First-principles data

compound, symmetry, case, functional, remark, mean atomic volume [Å3/atom], experimental value
monoclinic ordered Ge₀.₅Si₀.₅O₂, "C2/c, #15", -, MACE-MPA-0+D3(BJ) (machine-learned potential), -, 15.2, -
monoclinic TiPdNi₂Si₄, "Pm, #6", -, DFT-LDA, -, 13.0, -
spinel iron chromite, -, -, GGA-PBEsol, -, 10.1, volume = 10.50 Å³/atom (diffraction)
HfTaNbVO8, Cmm2, -, GGA-PBE, -, 12.0, -
cubic tin disulfide, "Fd3̄m, #227", -, PET-OMat-S+D3(BJ) (machine-learned potential), -, 23.0, -
chalcopyrite silver aluminum selenide, -, ε_biax = -3% in the (110) plane, PET-MAD-S 1.6 (machine-learned potential), -, 23.8, unstrained AgAlSe2 (I-42d): volume = 23.83 Å³/atom (diffraction)
rhombohedral ordered LuGa₀.₅Al₀.₅O₃, "R3, #146", -, GGA-PBEsol, -, 11.1, -
cubic strontium titanate, "Pm3̄m, #221", -, GGA-PBEsol, -, 11.8, volume = 11.91 Å³/atom (diffraction)
orthorhombic AlBN₂, "Pmm2, #25", -, rev-vdW-DF2, -, 10.8, -
monoclinic ordered In₀.₅Al₀.₅Sb, "Cm, #8", -2% uniaxial deformation along [001], MACE-MPA-0 (machine-learned potential), -, 32.6, -
hexagonal ordered Sn₀.₅Ge₀.₅, "P6₃mc, #186", -, MACE-MPA-0 (machine-learned potential), -, 28.6, -
rock-salt SnTe, Fm-3m, -, GGA-PBE, -, 33.2, volume = 31.45 Å³/atom (diffraction)
rhombohedral silver orthoborate, "R3̄c, #167", -, PET-OMAD-S (machine-learned potential), doubtful: it relaxed to a cell whose proportions differ from the given one's by over 8%, 13.1, volume = 13.59 Å³/atom (diffraction)
monoclinic ordered Si₀.₅Ge₂.₅N₄, "Pm, #6", ε_biax = +1.5% in the (001) plane, r2SCAN meta-GGA, -, 12.2, -
TaNb3CN3, Pmm2, +1% uniaxial strain along [001], LAK, -, 11.3, -
hexagonal magnesium sulfide, "P6₃mc, #186", -, PET-OMat-S (machine-learned potential), -, 23.1, MgS (Fm-3m): volume = 17.61 Å³/atom (diffraction)
monoclinic ordered PtGe₀.₂₅Si₀.₇₅, "Pm, #6", ε_biax = +1.2% in the (100) plane, PET-OMat-S (machine-learned potential), -, 15.8, -
trigonal ordered In₀.₅Ga₀.₅As₀.₅Sb₀.₅, "P3m1, #156", -, PET-OMAD-S (machine-learned potential), -, 28.4, -
orthorhombic lanthanum cobaltite, "Imma, #74", ε_biax = -3% in the (010) plane, CHGNet 0.3.0 (machine-learned potential), -, 11.5, unstrained LaCoO3 (Pm-3m): volume = 11.15 Å³/atom (diffraction)
D019 Ti₃Ga, "P6₃/mmc, #194", ε_biax = +0.75% in the (0001) plane, r2SCAN meta-GGA, -, 16.3, unstrained Ti3Ga (P63/mmc): volume = 16.54 Å³/atom (diffraction)
MoAl, Cmmm, +1.5% uniaxial strain along [100], r2SCAN meta-GGA, -, 15.2, -
δ-hafnium nitride, -, -3% uniaxial deformation along [001], SevenNet-0 (machine-learned potential), -, 11.5, unstrained HfN (Fm-3m): volume = 11.53 Å³/atom (diffraction)
cubic Ni₂AgSn, "Fm3̄m, #225", -, optB88-vdW, -, 15.0, -
tetragonal Co₂Ni, "P4/nmm, #129", -, optB86b-vdW, -, 10.6, -
monoclinic ordered In₀.₅Ga₀.₅P, "Cm, #8", at a pressure of 1.5 GPa, PET-OMAD-S (machine-learned potential), -, 22.2, -
monoclinic sodium zinc orthosilicate, "Pc, #7", -, r2SCAN meta-GGA, -, 12.5, volume = 12.51 Å³/atom (diffraction)
monoclinic AsAl₂BN₄, "Pm, #6", ε_biax = +0.75% in the (001) plane, PET-OMat-S (machine-learned potential), -, 9.8, -
C15 Mg₂La, "Fd3̄m, #227", -, AM05, -, 27.5, volume = 28.27 Å³/atom (diffraction)
delta′-dititanium nitride, -, ε_biax = -1% in the (100) plane, GFN1-xTB (tight binding), -, 12.2, unstrained Ti2N (I41/amd): volume = 12.58 Å³/atom (diffraction)
Sc6AlB2Sb, P4/mmm, -, PET-OMAD-S (machine-learned potential), -, 19.3, -
cubic titanium dioxide, "Fm3̄m, #225", at a pressure of 6 GPa, GFN1-xTB (tight binding), -, 8.7, TiO2 (P42/mnm) at ambient pressure: volume = 10.39 Å³/atom (diffraction)
Al2Rh, P4/mmm, -, GGA-PBE, -, 17.0, -